We ran DFT-LDA on TiMo3S4Te4 (#156) (under uniaxial strain of +1% in the [11-20] direction) and found that its calculated band gap E_g is 0.0 eV.
When Sr4CaO5 (#87) is calculated with rigid-ion Morse (force field), the volume per atom is 16 Å^3/atom.
We ran PET-OMat-S (machine-learned potential) on Au2HgSiS2Se2 (#5) and found that its E_f is -0.2 eV atom⁻¹.
When HfLiNi (I4mm) is calculated with r2SCAN meta-GGA, the D_calc is 8.953 g/cm³, the average nearest-neighbour interatomic distance is 2.589 angstrom, the lattice parameter along the a axis is 3.278 angstrom, the cell parameter along the c axis is 8.427 angstrom and the average Li-site bond length (10 nearest neighbors) is 2.752 angstrom.
When MoRu (#221) is calculated with MS0, the E_f is 0.3 eV atom⁻¹.
We ran DFT (PBEsol) on RbSc2Cl7 (#65) (+3% equibiaxial strain in (001)) and found that its lowest optical phonon frequency at Γ (imaginary shown as negative) is 36.29 1/cm, its direction-averaged optical dielectric constant is 3.708 and its direction-averaged n(0) is 1.925.
We ran WC on Cr2MoFe (R-3m) and found that its magnetic moment per atom is 0.0 Bohr magnetons per atom.
When Ta3In3Al2 (P-62m) is calculated with SevenNet-l3i5 (machine-learned potential), the volume per atom is 19 Å^3/atom.
When Au3VS3Se (#160) is calculated with HSE06 hybrid DFT, the lowest optical phonon frequency at Γ (imaginary shown as negative) is 27.80 1/cm.
When BaP3 (#14) is calculated with HSE06 hybrid DFT, the lattice parameter along the a axis is 6.527 angstrom, the lattice constant b is 7.832 angstrom, the cell parameter along the c axis is 8.178 angstrom, the D_calc is 3.789 g/cm³, the average nearest-neighbour interatomic distance is 2.449 angstrom and the β angle of the conventional unit cell is 105.1 deg. Experiment gives BaP3 (P21/c) a = 6.486, b = 7.71, c = 8.172 Å (on the paper's own axes).
We ran HSE06 hybrid DFT on Nb4Co3Ir (#139) and found that its volume per atom is 14 Å^3/atom.
When CdHgZn3S5 (R3m) is calculated with PET-OMat-S+D3(BJ) (machine-learned potential), the lowest optical phonon frequency at Γ (imaginary shown as negative) is 27.18 1/cm.
We ran PET-OMat-S+D3(BJ) (machine-learned potential) on Na2GeMoN4 (I-4) and found that its compression modulus is 84 GPa.
When silicon monophosphide (#12) (+3% [010] uniaxial strain, lateral dimensions fixed) is calculated with PET-MAD-S 1.6+D3(BJ) (machine-learned potential), the strain energy per atom is 9.028 meV per atom and the uniaxial tensile stress (negative in compression) is 4.596 GPa.
We ran r2SCAN meta-GGA on Ag2AlBTe2Se2 (C2) and found that its maximum zone-centre phonon frequency ω_max of the modelled cell is 517.0 1/cm and its formation energy referenced to the I-4 phases of Ag2AlBSe4 and Ag2AlBTe4 is 12.40 meV per atom.
We ran DFT-LDA on In2Al2PSb3 (#156) (keeping the In2Al2PAs3 lattice) and found that its density of states within about 0.2 eV of the Fermi energy is 0.126 states/eV per atom.
We ran DFT (PBEsol) on K3RbPd2H4 (#38) (remark: doubtful) and found that its direction-averaged optical dielectric constant is 5.780 and its direction-averaged n(0) is 2.404.
We ran HSE06 hybrid DFT on Zn2OSe (#122) and found that its calculated lowest direct bandgap is 1.770 eV and its harmonic average of the effective mass of holes over crystal directions is 2.111 m_0.
When ZrPd2Zn3 (#99) is calculated with r2SCAN meta-GGA, the density of states within about 0.4 eV of the Fermi energy is 0.556 states/eV per atom and the maximum zone-centre phonon frequency ω_max of the modelled cell is 205.6 1/cm.
When SnGe3S4 (#6) (keeping the SnGe3Se4 lattice) is calculated with rVV10, the calculated lowest direct bandgap is 1.337 eV. As measured, Ge0.75Sn0.25S (Pnma) has a smallest direct gap of 1.43 eV (nanostructure, diffuse reflectance).
When TiCu3Ga4 (#123) is calculated with SevenNet-l3i5 (machine-learned potential), the lowest optical phonon frequency at Γ (imaginary shown as negative) is -60.71 1/cm.
We ran HSE06+BSE on SrMg2Sb2 (#139) (keeping the SrMg2Bi2 lattice) and found that its 50th-percentile optical transition energy is 3.002 eV.
When CaCdZn2S4 (Amm2) (-0.75% uniaxial strain along [100]) is calculated with r2SCAN meta-GGA, the lattice parameter along the a axis is 3.973 angstrom, the lattice constant b is 7.973 angstrom, the cell parameter along the c axis is 11.85 angstrom, the D_calc is 3.642 g/cm³, the average nearest-neighbour interatomic distance is 2.414 angstrom and the shortest Zn nearest-neighbour distance is 2.331 angstrom.
We ran DFT (PBEsol) on RuNi2Cu (#187) (under uniaxial strain of -0.75% in the [1-100] direction) and found that its volume per atom is 11 Å^3/atom.